Computed values

According to DFT (r2SCAN), cubic Sr3AsCl3 [Pm-3m] has a shear elastic modulus of 23 GPa and a Young's modulus of elasticity of 56 GPa. According to DFT-PBE, tetragonal sodium acid fluoride (NaHF2) [I-42d] has a magnetic moment per atom of 0.00 μB per atom. At the hybrid DFT (HSE06) level, LaCd3As3 [P63/mmc] shows a theoretical minimum vertical gap between the valence and conduction bands of 0.88 eV. At the DFT (r2SCAN) level, cubic Mn3NiC [Pm-3m] shows a largest local moment of 2.93 Bohr magnetons, a spontaneous magnetization of 0.00 T, a magnitude of the spin polarization at the Fermi level of 0.0 % and a lowest energy among non-FM spin configurations, referenced to FM of -28 meV per magnetic atom. At the r2SCAN+rVV10 level, tetragonal lithium hexafluorogermanate (Li2GeF6) [P42/mnm] shows a shear elastic modulus of 36 GPa and a Young's modulus of elasticity of 91 GPa. At the hybrid DFT (HSE06) level, rhombohedral TlY2Cl7 [R-3] shows a theoretical minimum vertical gap between the valence and conduction bands of 5.06 eV, a crystallographic density Dx of 3.30 g/cm3 and an energy relative to competing phases of 56 meV per atom. In experiments on TlY2Cl7 (phase not stated), the density is 3.77 g/cm³ (single crystal, 5% Ce-doped). At the r2SCAN+rVV10 level, rhombohedral CdPtCl6 [R-3] shows a formation enthalpy of -0.92 eV atom⁻¹. According to DFT (r2SCAN), Na2Se2 [P63/mmc] has a formation enthalpy of -1.00 eV atom⁻¹. As measured, it has a formation enthalpy of -193.9 kJ/mol for NaSe (reaction calorimetry in liquid ammonia). At the r2SCAN+rVV10 level, rhombohedral NaGd3As2S2 [R-3m] (remark: the magnetic order is undecided) shows a magnetic moment per atom of 0.00 μB per atom. At the DFT (r2SCAN) level, BaCa(CO3)2 [P21/m] shows a crystallographic density Dx of 3.70 g/cm3 and an E_coh of 6.08 eV atom⁻¹. Experimentally, it has a density of 3.71 g/cm³ (barytocalcite). According to DFT (r2SCAN), delta-ATH has an average volume per atom of 6.7 Å3/atom. Experiment gives Al(OH)3 (P21/c) a volume of 7.39 Å³/atom (diffraction). At the r2SCAN+U level, MgMnAlO4 [Imma] shows a shear elastic modulus of 73 GPa and a Young's modulus of elasticity of 193 GPa. According to DFT (r2SCAN), tetragonal SrAg2O4 [I41/a] has a magnetic moment per atom of 0.00 μB per atom. At the DFT (r2SCAN) level, rhombohedral Sc3Hg4C [R-3m] shows a formation enthalpy of -0.44 eV atom⁻¹. According to TASK, monoclinic diboron trioxide (B2O3) [Cc] has a theoretical Eg,dir^TASK − Eg,fund^TASK of 0.10 eV. At the DFT-PBE level, tetragonal Mn2CoZnC [P4/mmm] shows a formation enthalpy of -0.02 eV atom⁻¹. At the DFT (r2SCAN) level, monoclinic CsRbO [P2/m] shows a formation enthalpy of -1.07 eV atom⁻¹. At the PBEsol, at 300 K with vibrations level, cubic Cu2TiGa [Fm-3m] shows a V(300 K) from PBEsol including phonons of 13.25 Å3/atom. According to DFT (r2SCAN), monoclinic Mn2ScO5(OH) [Cm] has an average volume per atom of 9.3 Å3/atom. At the BEEF-vdW against the same mixture level, trigonal NaLu2HF6 [P3] (compare: mixture) shows a formation energy from competing phases (BEEF-vdW) of 37 meV per atom. At the rev-vdW-DF2 level, Ta3I7 [Pa-3] (no spin) shows a theoretical E_gap of 1.34 eV. At the DFT (r2SCAN) level, triclinic CH3PCl3 [P1] shows a formation enthalpy of -0.53 eV atom⁻¹. At the r2SCAN+rVV10 level, tetragonal CaSb2O4 [P4/mmm] shows an average volume per atom of 18.6 Å3/atom. According to hybrid DFT (HSE06), tetragonal K2Sr(O2)2 [P-4m2] has a theoretical minimum vertical gap between the valence and conduction bands of 3.41 eV. At the DFT-PBE level, monoclinic Pd6AgGa3 [C2/m] (spin polarization neglected) shows a bulk modulus B of 138 GPa. According to r2SCAN+D3, 3R-tantalum carbosulfide has an average volume per atom of 15.7 Å3/atom. According to DFT-PBE, trigonal CaAlGeH [P3m1] has a formation enthalpy of -0.46 eV atom⁻¹. According to r2SCAN+U+rVV10, RbNaMn2O4 [P21] has a formation enthalpy of -1.90 eV atom⁻¹. At the DFT (r2SCAN) level, hexagonal UPtAs [P63/mmc] shows a largest local moment of 2.53 Bohr magnetons, a spontaneous magnetization of 0.00 T, a magnitude of the spin polarization at the Fermi level of 0.0 % and a lowest energy among non-FM spin configurations, referenced to FM of -7.2 meV per magnetic atom. According to DFT (r2SCAN), rhombohedral GdV(BO3)2 [R-3] has a magnetic moment per atom of 0.00 μB per atom. At the DFT (r2SCAN) level, rhombohedral LaCuF6 [R-3m] shows a shear elastic modulus of 41 GPa and a Young's modulus of elasticity of 109 GPa. At the DFT (r2SCAN) level, orthorhombic Eu2Co3RuP4 [C222] shows a crystallographic density Dx of 7.31 g/cm3, an energy relative to competing phases of 12 meV per atom, an E_coh of 4.78 eV atom⁻¹ and a DOS at EF of 0.61 per eV per atom.